Simulation summary

Crystal & Symmetry & Method & Remark & V/N [Å3/atom] & observed \\
\hline
La2AgCu & Pmn21 & PET-MAD-S 1.6 (machine-learned potential) & doubtful: it relaxed to a cell whose proportions differ from the given one's by over 8% & 26.6 & - \\
triclinic RhLa$_{2}$CaS$_{4}$O$_{2}$ & P$\bar{1}$, #2 & DFT-PBEsol & - & 19.1 & - \\
Ni2ZnSn2Pb2 & Cm & DFT-HSE06 & - & 20.7 & - \\
monoclinic bismuth selenide & Cm, #8 & rVV10 & - & 30.4 & Bi2Se3 (R-3m): volume 28.38 Å³/atom (diffraction) \\
trigonal Sn$_{2}$AgAuCo & P3m1, #156 & DFT-PBEsol & - & 18.6 & - \\
trigonal HfY$_{2}$N$_{3}$ & P$\bar{3}$m1, #164 & DFT-PBEsol & - & 13.1 & - \\
tetragonal AgFeZr$_{4}$ & P4/mcc, #124 & PET-OMat-S (machine-learned potential) & - & 20.2 & - \\
orthorhombic Ag$_{2}$Au$_{3}$Ba$_{3}$ & Cmcm, #63 & MACE-MPA-0 (machine-learned potential) & - & 31.6 & - \\
tetragonal Au$_{3}$AgPt$_{4}$W$_{4}$ & I4mm, #107 & PET-MAD-S 1.6 (machine-learned potential) & - & 16.2 & - \\
Zr2N2O & I4/mmm & DFT-r2SCAN & - & 17.8 & - \\
Zn5In2Te8 & I-4m2 & DFT-PBEsol & - & 30.2 & - \\
rock-salt thulium arsenide & - & MACE-MPA-0 (machine-learned potential) & - & 23.8 & volume 23.28 Å³/atom (diffraction) \\
CoPd2Ge5Sb3 & P1 & PET-OMat-S (machine-learned potential) & - & 20.6 & - \\
Ba6TiO8 & Fm-3m & SevenNet-l3i5+D3(BJ) (machine-learned potential) & - & 20.6 & - \\
Sn2BO3Br & P321 & SevenNet-0 (machine-learned potential) & - & 20.2 & - \\
orthorhombic AgLi$_{2}$KI$_{4}$ & Aem2, #39 & DFT-HSE06 & - & 39.2 & - \\
Ni6AlCu & C2/m & EAM (force field) & - & 11.5 & - \\
monoclinic Hg$_{6}$Cd$_{3}$ZnS$_{4}$Te$_{6}$ & Pm, #6 & PET-OMat-S+D3(BJ) (machine-learned potential) & - & 30.3 & - \\
tetragonal NiMoNb$_{2}$Ti$_{2}$ & P4mm, #99 & DFT-r2SCAN & - & 15.8 & - \\
CaMg5Al2 & C2/m & HSE03 & - & 23.4 & - \\
monoclinic GaAlY$_{2}$O$_{6}$ & P2$_{1}$/c, #14 & DFT-HSE06 & - & 10.6 & - \\
monoclinic manganese gallate & C2/m, #12 & DFT-r2SCAN & not the ground state & 10.8 & - \\
hexagonal GaZr$_{2}$ & P6$_{3}$/mmc, #194 & DFT-PBEsol & - & 19.3 & GaZr2 (I4/mcm): volume 20.39 Å³/atom (diffraction) \\
Lu3Sc3Al2N & Fmm2 & DFT-r2SCAN & - & 20.7 & - \\